First-principles data

## Zn₄Se₂STe (Pm, No. 6)
HSE06 results
calculated E_gap: 2.27 eV

## Mg₄SeTe₃ (Cmmm, No. 65)
mBEEF results
calculated E_gap: 0.80 eV

## SrIn2P2 (R-3m)
revTPSS results
calculated E_gap: 0.31 eV

## In₂CuPdAu₂ (P4̄m2, No. 115)
PBEsol+SOC results
calculated E_gap: 0.00 eV

## CaO2 (Pna21), -1% biaxial strain in the (001) plane
DSH results
calculated E_gap: 8.24 eV

## Mg₂BaO₃ (Immm, No. 71), under an applied pressure of 2 GPa
GLLB-SC results
calculated E_gap: 6.38 eV

## Hg5SSe4 (I-4m2)
LDA results
calculated E_gap: 0.00 eV

## Hf₃S₃Se₂Te (P3m1, No. 156)
HSEsol+SOC results
calculated E_gap: 0.00 eV

## ZnIn2 (I4/mcm), on the lattice of AgIn2
r2SCAN results
calculated E_gap: 0.00 eV

## Cu₆As₂O₆SeS (R3, No. 146)
HSE06 results
remark: doubtful: it relaxed to a cell whose proportions differ from the given one's by over 8%
calculated E_gap: 0.81 eV

## calcium metavanadate (CaV₂O₆) (C2/m, No. 12)
MVS results
calculated E_gap: 3.22 eV

## MgCd3Se2Te2 (Cmm2)
LDA results
calculated E_gap: 0.79 eV

## Sr2RuZnO6 (I4/m)
HSE06 results
remark: doubtful
calculated E_gap: 0.68 eV

## NiCoB (Fmmm, No. 69)
HSE06 results
calculated E_gap: 0.00 eV

## LiAuS (Cmme)
DD-PBE0+SOC results
calculated E_gap: 2.14 eV

## Cu₂SrGe₂ (I4/mmm, No. 139)
AM05 results
calculated E_gap: 0.00 eV

## Ga₂BaS₂Te₂ (Cccm, No. 66)
TASK results
calculated E_gap: 2.22 eV

## Pd₂LaSi (R3̄m, No. 166)
TM results
calculated E_gap: 0.00 eV

## BeHg₂CdTe₄ (I4̄, No. 82)
HSE06 results
calculated E_gap: 1.20 eV

## Ag2PbSeTe2 (Cmc21), on the lattice of Ag2SnSeTe2
BLYP results
calculated E_gap: 0.00 eV

## Mg₂BaCs₂S₄ (C2/m, No. 12)
HSE06 results
calculated E_gap: 3.49 eV

## Ag₂GeSiSe₄ (Fmm2, No. 42)
revTPSS results
calculated E_gap: 0.63 eV

## tetragonal YNbO4 (I41/a), +1.6% biaxial strain in the (001) plane
PBE0 results
calculated E_gap: 6.18 eV
expt.: unstrained YNbO4 (monoclinic fergusonite, C2/c): band gap = 4.55 eV (powder, UV-vis diffuse reflectance)

## Pd₂RaBaO₆ (P3m1, No. 156)
HSE06 results
calculated E_gap: 3.39 eV